DFT results

1. hexagonal Sn2Ti3Zr3P in P-62m: BEEF-vdW volume 19.5 Å³/atom
2. tetragonal CuRuNb in I4mm: PET-MAD-S 1.6 (machine-learned potential) volume 14.5 Å³/atom
3. tetragonal CuCoLa2C in P4/mmm: SevenNet-0 (machine-learned potential) volume 20.6 Å³/atom
4. orthorhombic Sn3Co6NbZr2 in Immm: PET-OMat-S (machine-learned potential) volume 15.3 Å³/atom
5. CsRbLi2Zn2O4 in C222, -1% uniaxial strain along [001]: PBEsol volume 14.3 Å³/atom
6. trigonal ordered NaLaS0.5Se1.5 in P3m1: r2SCAN volume 28.5 Å³/atom
7. inverse perovskite Sr3NSb: LDA volume 26.1 Å³/atom
8. orthorhombic PdTa4 in Fmmm: EAM (force field) (remark: doubtful: it relaxed to a cell whose proportions differ from the given one's by over 8%) volume 17.7 Å³/atom
9. hexagonal AgF in P6_3/mmc, (0001) in-plane biaxial strain of -2.4%: LDA (remark: doubtful: it relaxed to a cell whose proportions differ from the given one's by over 8%) volume 12.4 Å³/atom [experiment: unstrained AgF (Fm-3m): volume 14.89 Å³/atom (diffraction)]
10. CuSn2GaO4 in C2/m, +3% uniaxial strain along [001]: HSE12s volume 14.5 Å³/atom
11. orthorhombic ordered AlSnSe1.5S0.5 in Fmm2: r2SCAN volume 25.8 Å³/atom
12. trigonal BeS in P-3m1: r2SCAN+D3(BJ) volume 15.6 Å³/atom